Calculations on monoclinic RuSiO4 (space group No. 4) with DFT-r2SCAN yield a density ρ of 4.73 g cm⁻³, a decomposition energy ΔEd (compound minus competing phases) of 61 meV/atom, a cohesive energy (E_coh) of 5.77 eV/atom and a N(EF) of 0.14 per eV per atom. With DFT-r2SCAN, we obtain for orthorhombic Y2ZnGeO6 (space group No. 70) a magnetic moment of 0.00 Bohr magnetons per atom. Calculations on tetragonal HgReO3 (space group No. 129) with r2SCAN+rVV10 yield a density ρ of 9.11 g cm⁻³, a decomposition energy ΔEd (compound minus competing phases) of 74 meV/atom, a cohesive energy (E_coh) of 4.80 eV/atom and a N(EF) of 0.20 per eV per atom. Calculations on monoclinic CaMnNbN3 (space group No. 9) with DFT-r2SCAN yield a computed bandgap energy of 1.36 eV. Calculations on trigonal NaFe4N4 (space group No. 164) with DFT-r2SCAN yield a ΔHf of -0.15 eV/atom. Experiment gives NaGaH4 (Cmcm) a volume of 13.32 Å³/atom (diffraction). With r2SCANh, we obtain for monoclinic sodium tetrahydrogallate (NaGaH4) (space group No. 14) an atomic volume of 10.1 Å3/atom. With DFT-r2SCAN, we obtain for tetragonal Nb3Mn2Ge (space group No. 141) an atomic volume of 15.7 Å3/atom. Calculations on orthorhombic Mg4InPSe4 (space group No. 26) with r2SCAN+rVV10 yield a ΔHf of -1.22 eV/atom. Calculations on trigonal ordered Mg3Sb1.5As0.5 (space group No. 156) with HSE06+D3 yield a magnetic moment of 0.00 Bohr magnetons per atom. With DFT-r2SCAN, we obtain for orthorhombic ZnHf2O5 (space group No. 63) a bulk elastic modulus of 167 GPa. With DFT-r2SCAN, we obtain for hexagonal Ca3Ni4 (space group No. 187) (remark: the magnetic order is undecided) a maximum local magnetic moment of 0.34 Bohr magnetons, a spontaneous magnetization of 0.06 T, a magnitude of the spin polarization at the Fermi level of 40 % and an energy of the lowest non-ferromagnetic order relative to the ferromagnetic state of 1 meV per magnetic atom. Experimentally, MnCr2S4 (Fd-3m) has an ordered moment of 4.7 μB (for Mn, at 4.2 K, by neutron diffraction) and a net moment of 0.176 μB/atom (roughly, in a non-collinear structure of the Yafet–Kittel type, at 1.8 K, by SQUID magnetometry, on a single crystal). Calculations on monoclinic manganese thiochromite (MnCr2S4) (space group No. 12) with DFT-r2SCAN yield a maximum local magnetic moment of 4.23 Bohr magnetons, a spontaneous magnetization of 0.00 T and an energy of the lowest non-ferromagnetic order relative to the ferromagnetic state of -52 meV per magnetic atom. With DFT-r2SCAN, we obtain for orthorhombic magnesium silicon nitride (space group No. 33) an atomic volume of 10.6 Å3/atom. With DFT-r2SCAN, we obtain for orthorhombic Na7VO6 (space group No. 33) a density ρ of 2.60 g cm⁻³, a decomposition energy ΔEd (compound minus competing phases) of 50 meV/atom and a cohesive energy (E_coh) of 3.96 eV/atom. With r2SCAN+rVV10, we obtain for monoclinic TiRu2P3 (space group No. 14) a ΔHf of -0.83 eV/atom. Calculations on the (100) surface plane of tetragonal Ni2Pd3 (space group No. 139) with DFT-r2SCAN yield a work function Φ of 4.89 eV.